{"formula": "4H hexagonal perovskite BaCrO₃", "xc": "r2SCAN+U", "net magnetization [Bohr magnetons per atom]": 0.4}
{"formula": "SrSi(PO₄)₂", "sg": "No. 12", "xc": "r2SCAN", "calculated density [g cm⁻³]": 3.63, "formation energy with respect to competing phases [meV/atom]": -4, "E_coh [eV/atom]": 5.81}
{"formula": "rock-salt CsH", "sg": "Fm-3m", "xc": "AFQMC on the volume (with the RPA's size correction and r2SCAN's curve)", "AFQMC equilibrium volume [Å3/atom]": 31.29, "experiment": "volume = 32.40 Å³/atom (diffraction)"}
{"formula": "LiAuSb", "sg": "F-43m", "xc": "r2SCAN", "calculated density [g cm⁻³]": 8.36, "formation energy with respect to competing phases [meV/atom]": 68, "E_coh [eV/atom]": 2.86, "D(EF) [per eV per atom]": 0.40}
{"formula": "RhAsSe₃", "sg": "No. 148", "xc": "rev-vdW-DF2", "ΔHf [eV/atom]": -0.2}
{"formula": "ScTi₃O₆", "sg": "No. 146", "xc": "r2SCAN", "average volume per atom [Å3/atom]": 11}
{"formula": "Ag₂BaS₂", "sg": "No. 139", "xc": "r2SCAN+rVV10", "formation energy with respect to competing phases [meV/atom]": 14}
{"formula": "Tl₄CdF₆", "sg": "No. 12", "xc": "HSEsol", "computed bandgap [eV]": 3.3}